{"formula": "rhombohedral O6PbSc2Sn", "sg": "R3, no. 146", "case": "+2.25% shear deformation between [1-100] and [11-20]", "xc": "DFT (PBEsol)", "average nearest-neighbor distance ⟨dNN⟩ [Å]": 2.094, "shortest Sc nearest-neighbour distance [Å]": 2.029, "maximum first-shell bond length around scandium [Å]": 2.247}
{"formula": "orthorhombic dicesium trisulfide (Cs2S3)", "sg": "Cmc21, no. 36", "xc": "DFT (PBEsol)", "V/N [A^3/atom]": 33.1, "measured": "volume = 34.21 Å³/atom (diffraction)"}